DFT results

At the PBEsol+DMFT level, MnPt [Pmma] shows a maximum long-time d-shell magnetic moment in the paramagnetic phase of 3.927 μB and a maximum short-time (τ = 0) d-shell moment of 4.032 μB.

According to HSE06+BSE, MgB2GeN4 [I-42m] (at 16 GPa) has a 589 nm refractive index with excitonic contributions included of 2.287.

According to PBEsol, orthorhombic MgBaC4 [Cmmm] has a ΔE_f of 0.4 eV/atom.

According to LDA, tetragonal MgNaSb [P4/nmm] has a cell volume per atom of 26 Å^3/atom. As measured, it has a volume of 27.57 Å³/atom (diffraction).

At the HSE06+BSE level, tetragonal ordered Ba0.5Sr0.5WO4 [I-4m2] shows an E_b^exc of the direct-exciton ground state of 2.093 eV, an energy of the lowest optically active exciton of 4.487 eV and a 589 nm refractive index with excitonic contributions included of 1.826.

At the SevenNet-0 (machine-learned potential) level, ScBiSbInO6 [R3] (at 2 GPa) shows a cell volume per atom of 14 Å^3/atom.

At the r2SCAN level, monoclinic AlNbO4 [C2/m] (-2% biaxial strain in the (001) plane) shows a maximum first-shell bond length around oxygen of 2.187 angstrom and a relative change in the (001) interplanar spacing of 1.320 %.

At the r2SCAN+D3(BJ) level, tetragonal ScSr2O3H [I4mm] shows an average high-frequency dielectric constant of 3.773, an orientationally averaged refractive index in the long-wavelength limit of 1.942 and a signed birefringence (n_ε − n_ω) of -0.014.

At the PBE0 level, trigonal ordered In0.25Al0.75P0.75Sb0.25 [P3m1] shows a cell volume per atom of 24 Å^3/atom.

According to PBEsol, monoclinic Zn4YLa3Ca4 [Cm] (remark: doubtful: it relaxed to a cell whose proportions differ from the given one's by over 8%) has a polycrystalline longitudinal elastic wave velocity v_l of 3.719 km s⁻¹, a transverse sound velocity v_t of the polycrystalline aggregate of 2.201 km s⁻¹ and an elastic-constant Debye temperature T_D of 237.8 K.

According to r2SCAN+SOC, monoclinic Cd4ZnBeS6 [Cm] has a cell volume per atom of 22 Å^3/atom.

At the r2SCAN level, InAl4Sb3As2 [R3m] shows a cell volume per atom of 28 Å^3/atom.

At the SevenNet-0 (machine-learned potential) level, tetragonal Ac2SrS2H4 [I4/mmm] (remark: without LO-TO splitting) shows a highest optical phonon frequency at Γ of 972 1/cm.

At the MN15 level, monoclinic ordered Mg0.25Hg0.75S0.5Te0.5 [Pm] ((001) plane strained biaxially by +1.6%, remaining dimensions unchanged) shows a calculated bandgap of 1.4 eV.

At the N12 level, hcp Ru [P63/mmc] (+3% uniaxial strain along [0001], other dimensions held) (remark: doubtful) shows a strain energy E_s of 22.24 meV per atom.

At the MACE-MPA-0+D3(BJ) (machine-learned potential) level, RbCdIrBr4Cl2 [C2] (+1.2% biaxial strain in the (100) plane) shows a cell volume per atom of 33 Å^3/atom.

At the HSE06 level, orthorhombic ordered Hg0.75Zn0.25Te [Amm2] (at 2 GPa) shows a calculated bandgap of 0.5 eV.

At the r2SCAN level, Cd4In6O12Te [I-43m] (remark: doubtful) shows a directionally averaged hole effective mass (harmonic mean) of 0.626 m₀.

At the r2SCAN+SOC level, tetragonal ordered Ga2SnTe0.5S0.5 [I-4] shows a cell volume per atom of 27 Å^3/atom.

At the rVV10+U level, cubic Fe2Gd [Fd-3m] (remark: not the ground state) shows a cell volume per atom of 16 Å^3/atom.

At the DD-r2SCANH level, monoclinic Zn2SrF6 [C2/m] (under biaxial strain of -2.4% in the (001) plane) shows a calculated bandgap of 10.7 eV.

At the r2SCAN level, rhombohedral BiCa2SbO6 [R-3] shows an average high-frequency dielectric constant of 4.508, an orientationally averaged refractive index in the long-wavelength limit of 2.123 and a signed birefringence (n_ε − n_ω) of -0.103.

According to PET-OMat-S (machine-learned potential), hexagonal GaTa4SiN2 [P-6m2] has a polycrystalline shear modulus in the Voigt-Reuss-Hill approximation of 75.03 GPa, a Young's modulus (Voigt–Reuss–Hill average) of 201.5 GPa, an elastic stiffness constant C11 of 261.1 GPa, an elastic stiffness constant C12 of 184.6 GPa, an elastic stiffness constant C13 of 174.8 GPa and an elastic stiffness constant C33 of 349.1 GPa.

According to optB86b-vdW, tetragonal Cu2SrO2 [I4_1/amd] (+2% [001] uniaxial strain) has a cell volume per atom of 15 Å^3/atom.

At the vdW-DF3-opt1 level, trigonal Sn2TiO6 [P-31m] (constrained to the ZrSn2O6 lattice) (remark: without LO-TO splitting) shows a highest optical phonon frequency at Γ of 611 1/cm.

At the r2SCAN level, MnCoNiTl [F-43m] shows a ρ_calc of 11.08 g/cm³, an average nearest-neighbour interatomic distance of 2.637 angstrom, a unit-cell parameter a of 6.091 angstrom and a ⟨d_NN⟩ (Tl site, 8-fold coordination) of 2.637 angstrom.

At the PBEsol level, orthorhombic BiNa2Cs [Pmmn] (uniaxial strain ∥ [010]: -1.5%, transverse dimensions constant) shows a wavenumber of the lowest-lying optical phonon at the Brillouin zone centre (negative if imaginary) of 38.57 1/cm.

According to PET-MAD-S 1.6 (machine-learned potential), orthorhombic PbGe3 [Cmcm] (remark: without LO-TO splitting) has a highest optical phonon frequency at Γ of 255 1/cm.

According to BEEF-vdW, trigonal CdPb2Se2Te [P3m1] has a K_0 of 43 GPa.

At the rVV10 level, monoclinic GeSbTe3 [P2_1/m] shows a ΔE_f of -0.1 eV/atom.

According to r2SCAN, orthorhombic Li2NaS9 [Imm2] has a wavenumber of the lowest-lying optical phonon at the Brillouin zone centre (negative if imaginary) of 58.69 1/cm.

According to r2SCAN, α-AlNaO2 has a ΔE_f of -2.8 eV/atom. In experiments on AlNaO2 (Pna21), the formation enthalpy is -1133 kJ/mol (298 K).